Within revPBE, Ga3PAs2 (Cm, No. 8) is found to have an atomic volume of 23.5 Å³/atom.

Within PET-MAD-S 1.6 (machine-learned potential), Ge3Sb4 (P6_3/m, No. 176) is found to have an atomic volume of 34.0 Å³/atom.

rock salt YP was studied in r2SCAN meta-GGA, where its atomic volume equals 22.9 Å³/atom. In experiments on it, the volume is 22.57 Å³/atom (diffraction).

Within MACE-MPA-0 (machine-learned potential), Co2Ag (I4/mmm) (-1.2% biaxial strain in the (001) plane) is found to have an atomic volume of 13.4 Å³/atom.

Within DFT (PBE), osbornite (TiN) (under uniaxial strain of +1.5% in the [110] direction) is found to have an atomic volume of 9.7 Å³/atom. When unstrained TiN (Fm-3m) is measured, the volume is 9.51 Å³/atom (diffraction).

ZrTiSi4 (C2/m, No. 12) was studied in SevenNet-0 (machine-learned potential), where its atomic volume equals 15.6 Å³/atom.

Within DFT (PBE), Pb2NbRuO6 (P4/mmm, No. 123) (-2.25% (001) biaxial strain) is found to have an atomic volume of 12.8 Å³/atom.

Within PET-OMAD-S+D3(BJ) (machine-learned potential), Ga2SeS (P2_1/m, No. 11) is found to have an atomic volume of 20.4 Å³/atom.